Simulation summary

HSE12 run on Sr₄Te₃ in R-3m, [1-100] axis strained uniaxially by -0.8% finished: average volume per atom = 41.0 Å3/atom
DFT (LDA) run on GeNiZr in Pnma finished: electronic DOS in a window of about ±0.4 eV centered on the Fermi energy = 0.492 states/eV per atom
PBEsol+D3(BJ) run on CBrN in P4/nmm, at 1 GPa finished: theoretical E_g = 4.61 eV
DFT (LDA) run on BGeSi₂ in C2/m (remark: doubtful: it includes the strain energy of another functional's geometry) finished: formation energy per atom = 0.85 eV atom⁻¹
DFT-PBEsol run on Ga₂Mn₂Si in P-3m1, biaxial ε_∥ = -3%, (0001) plane finished: average volume per atom = 13.1 Å3/atom
WC run on cubic BaMoO₃ (remark: doubtful: it includes the strain energy of another functional's geometry) finished: formation energy per atom = -2.51 eV atom⁻¹ [experimental value: formation enthalpy = -289 kcal/mol (298 K)]
DFT-PBEsol run on Al₂In₄La₃ in C2/m (remark: without LO-TO splitting) finished: highest-frequency Γ mode without LO–TO splitting = 267 cm⁻¹
WC run on Al₅Cu₂ in I4/mmm, biaxial ε_∥ = -2.25%, (100) plane finished: electronic DOS in a window of about ±0.2 eV centered on the Fermi energy = 0.350 states/eV per atom
PBEsol+D3 run on ClSbTe in P3m1 (remark: doubtful: it relaxed to a cell whose proportions differ from the given one's by over 8%) finished: shear modulus (VRH average) = 19.48 GPa, isotropic Young's modulus in the Voigt–Reuss–Hill (VRH) scheme = 49.60 GPa, elastic stiffness constant C11 = 75.75 GPa, elastic stiffness constant C12 = 22.30 GPa, elastic stiffness constant C13 = 25.77 GPa
DFT (r2SCAN) run on Co₆Ge₂Sc₃U in P3m1, biaxial ε_∥ = +3%, (0001) plane finished: perpendicular strain ε_⊥ along the (0001) normal = -2.163 %
PET-OMat-S (machine-learned potential) run on AgBaNaS₄Sn in I-4 finished: lowest zone-centre optic mode frequency (negative when imaginary) = 21.70 cm⁻¹
SevenNet-0 (machine-learned potential) run on AgCuK₂Te₂ in P-6m2 finished: shear modulus (VRH average) = 11.93 GPa, isotropic Young's modulus in the Voigt–Reuss–Hill (VRH) scheme = 31.03 GPa, elastic stiffness constant C11 = 70.55 GPa, elastic stiffness constant C12 = 42.40 GPa, elastic stiffness constant C13 = 7.72 GPa, elastic stiffness constant C33 = 25.08 GPa
rev-vdW-DF2 run on Ge₃Sc₂Se₃Te₃ in R3m, biaxial ε_∥ = +3.6%, (0001) plane finished: average volume per atom = 27.1 Å3/atom
SCAN run on PPd₃Pt in C2/m, biaxial ε_∥ = -1%, (001) plane finished: electronic DOS in a window of about ±0.2 eV centered on the Fermi energy = 0.408 states/eV per atom
mTASK run on Cd₂F₆Mg in P-31m finished: average electron effective mass = 0.58 m₀
rVV10 run on C₆H₄F₈N₂O₆ in P-1, biaxial ε_∥ = +1.6%, (100) plane finished: average volume per atom = 10.7 Å3/atom [experimental value: unstrained C6H4F8N2O6 (P-1): volume = 11.69 Å³/atom (293 K, diffraction)]